{"formula": "C15 ZrCr2", "sg": "Fd-3m", "xc": "SevenNet-l3i5 (machine-learned potential)", "lowest optical phonon at the zone centre (negative if imaginary) [cm⁻¹]": 165.7}
{"formula": "fcc Ir", "case": "[110] axis strained uniaxially by +0.8%", "xc": "r2SCAN+rVV10", "density of states within about 0.2 eV of the Fermi level [states/eV per atom]": 0.892, "mean Fermi velocity [10⁵ m/s]": 8.029, "Drude plasma energy (mean over directions) [eV]": 10.72, "resistivity times mean free path, ρλ (mean over directions) [10⁻¹⁶ Ω m²]": 3.733, "energy relative to the unstrained cell [meV/atom]": 1.660, "uniaxial stress, positive in tension [GPa]": 4.770, "experiment": "Ir (Fm-3m): product of resistivity and mean free path 3.8 10⁻¹⁶ Ω m² (film, 295 K, by Fuchs' model, Fuchs-Sondheimer fit of resistivity against thickness)"}
{"formula": "NaRhTe2", "sg": "R-3m", "xc": "DFT-r2SCAN", "hole mass (harmonic mean over directions) [m_e]": 0.623}
{"formula": "hexagonal molybdenum boride MoB2", "sg": "P63/mmc", "xc": "DFT (LDA)", "density of states within about 0.4 eV of the Fermi level [states/eV per atom]": 0.266}
{"formula": "TiNiSi4", "sg": "R-3m", "case": "-0.75% uniaxial strain along [11-20]", "xc": "DFT-HSE06", "volume [Å³ per atom]": 14.4}
{"formula": "tetragonal Zr2NiAl8 intermetallic", "sg": "P4/mmm", "xc": "MACE-MPA-0 (machine-learned potential)", "volume [Å³ per atom]": 16.4}
{"formula": "BaSbP", "sg": "Cmmm", "case": "at 4.5 GPa", "xc": "DFT-HSE06", "remark": "doubtful", "density of states within about 0.2 eV of the Fermi level [states/eV per atom]": 0.288}
{"formula": "tetragonal cesium gold bromide Cs2AuBr", "sg": "P4/mmm", "case": "constrained to the Cs2AuCl lattice", "xc": "BEEF-vdW", "remark": "without LO-TO splitting", "highest zone-center phonon [cm⁻¹]": 75}